First-principles data

[r2SCAN+D3(BJ)] Zr₂TiSnN₄Cl₄ [Fmm2], 2D slab, 2L: electron affinity = 5.08 eV
[PBEsol] rock-salt CaSe, (110) face, 10.5 Å slab: electron affinity = 2.66 eV; vs experiment: CaSe (Fm-3m): electron affinity = 2.32 eV (temperature dependence of conductivity and thermionic emission)
[PBE+D3] InGa₂As₃ [Imm2], (010) face, 6.2 Å slab: electron affinity = 4.72 eV
[HSE06@PBE] schiavinatoite (BNbO₄), (110) face, 6.7 Å slab: electron affinity = 4.37 eV
[r²SCAN] InGaN2 [R3m], (11-20) surface, 8.5 Å film: electron affinity = 4.60 eV
[PBE+D3(BJ)] gamma-InSe [R3m], 2D slab, number of layers: 1: electron affinity = 4.37 eV; vs experiment: InSe (layered, R3m): electron affinity = 4.45 eV (few layers)
[PBEsol] CSi3 [P3m1], (11-20) surface, 6.7 Å film: electron affinity = 4.58 eV
[HSE03] Sn₄S₃Se₅ [Pm], 2D slab, 2L (remark: doubtful): electron affinity = 5.08 eV